DFT results

Crystal, Space group, System, Method, Result, experimental value
CoNiCuSn, P21/m, "+1.5% uniaxial strain along [001], other dimensions held", MACE-MPA-0 (machine-learned potential), strain energy 2.075 meV per atom; uniaxial tensile stress (negative in compression) 3.181 GPa, -
ZrWN2, P-3m1, -, GGA-PBEsol, formation energy per atom -0.98 eV/atom, -
Co3NiSi8, Pm-3m, at 16 GPa, GGA-PBEsol, unit-cell parameter a 5.210 Å; mass density 5.404 g/cm3; mean distance to the closest neighbouring atom 2.253 Å; min. Ni–1NN distance 2.270 Å; maximum first-shell bond length around nickel 2.270 Å; volume strain εV -6.933 %, -
scandium tantalate, P-1, -, HSEsol, calculated band gap 4.92 eV, -
cubic double perovskite cesium silver indium bromide, -, at 1.5 GPa, GGA-PBEsol, unit-cell parameter a 10.75 Å; mass density 5.176 g/cm3; mean distance to the closest neighbouring atom 2.897 Å; min. Cs–1NN distance 3.800 Å; maximum first-shell bond length around cesium 3.800 Å; volume strain εV -4.489 %, "Cs2AgInBr6 (cubic double perovskite, Fm-3m) at ambient pressure: a = 11 Å (powder, XRD)"
CaCu5-type LaNi5, P6/mmm, "+1.6% biaxial strain in the (0001) plane, other dimensions held", PET-OMat-S (machine-learned potential), strain energy 6.456 meV per atom; ⟨σ∥⟩ (tension positive) 4.408 GPa, -
Co2NiSi6, I4/mmm, +0.8% biaxial strain in the (110) plane, vdW-DF2, D(E) averaged from about 0.2 eV below to about 0.2 eV above EF 0.308 states/eV per atom; strain energy 0.898 meV per atom; ⟨σ∥⟩ (tension positive) 1.218 GPa, -
La2RuAlO6, P4/mmm, at 4 GPa, MACE-MPA-0 (machine-learned potential), average volume per atom 11.6 A^3/atom, -
Mg3CdZn2O6, P3m1, -, GGA-PBE, bulk modulus 113 GPa, -
Sb2MnFeO6, R3, -, r2SCAN meta-GGA, D(E) averaged from about 0.2 eV below to about 0.2 eV above EF 0.296 states/eV per atom; degree of spin polarisation around EF -100 %; largest on-site spin moment 3.890 μ_B, -
Pb2MnHgO4, P4/mmm, at 7.5 GPa, RPBE, magnetic moment 0.00 Bohr magnetons per atom, -
ordered Cd0.2Zn0.8S0.2Se0.8, R3m, +1.5% uniaxial strain along [0001], GGA-PBE, unit-cell parameter a 4.055 Å; c-axis lattice parameter 51.03 Å; mass density 4.948 g/cm3; mean distance to the closest neighbouring atom 2.477 Å; min. S–1NN distance 2.372 Å; maximum first-shell bond length around sulfur 2.448 Å, -
aluminum vanadate, P-421m, at 16 GPa, MACE-MPA-0 (machine-learned potential), average volume per atom 9.1 A^3/atom, -
ordered In0.5Al0.5P, P-4m2, -1% uniaxial strain along [001], MACE-MPA-0 (machine-learned potential), average volume per atom 23.4 A^3/atom, -
silicon carbide, P63/mmc, -, GGA-PBEsol, D(E) averaged from about 0.2 eV below to about 0.2 eV above EF 0.110 states/eV per atom; ΔE (vs. Imm2 phase) 102.8 meV per atom, -
MnFeCo2, P2/m, -, r2SCAN meta-GGA, magnetic moment 2.45 Bohr magnetons per atom, -
LiCaSn2, F-43m, -, MACE-MPA-0 (machine-learned potential), lowest ω_opt(Γ) (< 0 if imaginary) 54.61 cm-1, -
M'-YTaO4, P2/c, -, SevenNet-l3i5 (machine-learned potential), formation energy per atom -3.25 eV/atom, "formation enthalpy -2067 kJ/mol (M' monoclinic, powder, 298 K, oxide melt solution calorimetry with literature oxide enthalpies)"
Sr3Mo2CoO9, Cmcm, -, PBE+U, largest on-site spin moment 2.700 μ_B, -
ordered Cd0.8Zn0.2Se, I-4m2, "+1.6% uniaxial strain along [001], other dimensions held", GGA-PBEsol, electron band mass 0.05 m0, -
Ti7C3N4, I4mm, at 3 GPa, GFN1-xTB (tight binding), average volume per atom 9.4 A^3/atom, -
Ge3C, P-4m2, -, PET-OMAD-S (machine-learned potential), average volume per atom 16.8 A^3/atom, -
Pb2HfRuO6, P4mm, -, RPBE, total DOS at the Fermi energy 0.310 states/eV per atom; largest on-site spin moment 1.170 μ_B, -
zirconium carbide, P-6m2, -, PET-MAD-S 1.6 (machine-learned potential), formation energy per atom -0.28 eV/atom, ZrC (Fm-3m): formation enthalpy -48.5 kcal/mol (298 K)